Calculated properties

Task: estimate the PBEsol+DMFT result for ZnNbF₆ (P312).
Answer: maximum PM-phase persistent d-shell moment 0.932 μ_B and highest instantaneous on-site magnetic moment of the d electrons 1.326 μ_B

Q: What does r2SCAN+rVV10 give for neutral Vac_In (site 5 of 7) in ordered In₀.₈₇₅Ga₀.₁₂₅P₀.₈₇₅Sb₀.₁₂₅ (Cm) (relative to the pure elements, supercell of 32 atoms)?
A: The ΔEf is 4.07 eV.

Q: What does r²SCAN give for a neutral As vacancy (site 3 of 4) in a sheet of SiAs2 (48-atom cell)?
A: The electron affinity χ is 5.15 eV.

Q: What does HSE give for Se_O (site 3 of 3) in Ca₆O₅F (C2/m) (substituted fraction x = 1/15)?
A: The D(E) averaged from about 0.4 eV below to about 0.4 eV above EF is 0.192 states/eV per atom.

Task: estimate the PET-OMat-S (machine-learned potential) result for the (100) face of LaRhNiP₂ (P4/nmm) (12.2 Å thick film).
Answer: E_surf 1.01 J/m^2

Q: What does GGA-PBEsol give for the (100) face of ScMo₅ (C2/m) (19.1 Å thick film)?
A: The D(E) averaged from about 0.2 eV below to about 0.2 eV above EF is 0.869 states/eV per atom.

Task: estimate the SCAN+rVV10 result for Mg₂Pb₅Se₇ (P1̄).
Answer: theoretical maximum gap around the Fermi energy 0.788 eV and theoretical electronic gap between occupied and empty levels 0.788 eV

Task: estimate the HSE result for a neutral Se vacancy (site 2 of 3) in Pb4Sn3S4Se3 (Cm) (42-atom cell, from the pure elements).
Answer: ΔEf 1.99 eV

Q: What does HSE06+D3(BJ) give for Na_Nb (site 1 of 2) in triclinic niobium trisulphide (substituted fraction x = 1/8)?
A: The theoretical electronic gap between occupied and empty levels is 0.033 eV.

Q: What does rMS-RPBEl give for a neutral Ag vacancy in SrYAgSe3 (C2/m) (36-atom cell, from the pure elements) (remark: doubtful: it includes the strain energy of another functional's geometry)?
A: The ΔEf is 0.35 eV.

Q: What does r2SCAN+D4 give for the (010) face of Cs₂TeO₂F₄ (C2/m) (6.3 Å thick film)?
A: The theoretical band gap is 4.19 eV.

Q: What does GGA-PBEsol give for neutral Vac_Cu (site 3 of 4) in PdAgCu₄Sn₂ (Pm) (relative to the pure elements, supercell of 32 atoms)?
A: The ΔEf is 0.35 eV.

Q: What does rSCAN give for Mg₂SiO₄ (dimagnesium silicate) (Cmc2₁)?
A: The theoretical maximum gap around the Fermi energy is 5.714 eV and the theoretical electronic gap between occupied and empty levels is 5.714 eV.
Experimentally, Mg2SiO4 (forsterite, Pnma) has a band gap of 8.7 eV (300 K, normal-incidence specular reflectance).

Task: estimate the GGA-PBEsol result for a thin (110)-oriented layer of Ta₂AuAl (thickness ≈ 8 Å, Sn substituted for the outermost Al).
Answer: work function Φ 4.49 eV

Task: estimate the MS0 result for the (100) face of ordered MgSe₀.₈Te₀.₂ (I4̄m2) (6.4 Å thick film) (remark: doubtful: it includes the strain energy of another functional's geometry).
Answer: E_surf 0.51 J/m^2

Task: estimate the AM05 result for IrAsTe (P213).
Answer: 50th-percentile optical transition energy 3.410 eV

Task: estimate the EAM (force field) result for fcc elemental ruthenium.
Answer: atomic volume 14.3 Å^3/atom
As measured, Ru (P63/mmc) has a volume of 13.55 Å³/atom (diffraction).

Q: What does G0W0+BSE give for TiSi₃O₈ (P3m1)?
A: The lowest direct exciton binding energy is 2.495 eV, the lowest bright exciton energy is 5.532 eV and the BSE refractive index at 589 nm is 1.538.

Q: What does PET-OMat-S (machine-learned potential) give for the (100) face of WPt₄Cu₃ (I4/mmm) (3.9 Å thick film)?
A: The E_surf is 1.84 J/m^2.

Q: What does HISS give for Cd_Tl in RbTlI₂ (R3̄m) (substituted fraction x = 1/7)?
A: The theoretical maximum gap around the Fermi energy is 1.918 eV, the theoretical electronic gap between occupied and empty levels is 1.295 eV, the total spin moment per cell is 1 μ_B and the max. atomic spin moment ms is 0.571 μ_B.

Q: What does PET-OMat-S (machine-learned potential) give for Ni substituting for Pt (site 1 of 5) in Pt12InSn3 (P4/mmm) (1 in 24)?
A: The substitutional energy is 0.38 eV.

Task: estimate the PET-MAD-S 1.6 (machine-learned potential) result for the (110) face of TiNbMo₂ (Fm3̄m) (4.5 Å thick film).
Answer: E_surf 2.51 J/m^2

Task: estimate the GGA-PBEsol result for Fe_Ga in chalcopyrite copper thiogallate (substituted fraction x = 1/8) (remark: doubtful: the moment doesn't fit the electron count, so bands are partly filled on this k-mesh).
Answer: total spin moment per cell 4.769 μ_B and max. atomic spin moment ms 3.244 μ_B

Task: estimate the HSE06+D3 result for a sheet of N2S3Cl2 (P21) (2 layers) (remark: doubtful).
Answer: electron affinity χ 4.11 eV